T′-phase lanthanum copper oxide (-2.25% biaxial strain in the (100) plane) was studied in DFT-LDA, where its volume per atom equals 13.5 Å³ per atom. Experiment gives unstrained La2CuO4 (Cmce) a volume of 13.58 Å³/atom (diffraction).